Task: estimate the BLYP result for Ta2CrIr intermetallic (#123).
Answer: volume 16.2 Å³ per atom

Q: What does MACE-MPA-0 (machine-learned potential) give for PdSn2 intermetallic (#225)?
A: The volume is 23.8 Å³ per atom.
As measured, PdSn2 (I41/acd) has a volume of 21.37 Å³/atom (diffraction).

Task: estimate the r²SCAN result for Rb3K3OSe2 (Fmm2).
Answer: volume 31.3 Å³ per atom

Q: What does SevenNet-0 (machine-learned potential) give for Zn2InGa3O8 (zinc indium gallium oxide) (#166)?
A: The volume is 11.4 Å³ per atom.

Task: estimate the r²SCAN result for Al4NAs3 (Pmm2).
Answer: volume 19.0 Å³ per atom

Q: What does HSE06 give for In2AlNSb2 (#156) (at 4 GPa)?
A: The volume is 24.2 Å³ per atom.

Q: What does BLYP give for IrAgCu2 (P2/m)?
A: The volume is 15.1 Å³ per atom.

Q: What does GGA-PBEsol give for CuInSO (#12)?
A: The volume is 17.4 Å³ per atom.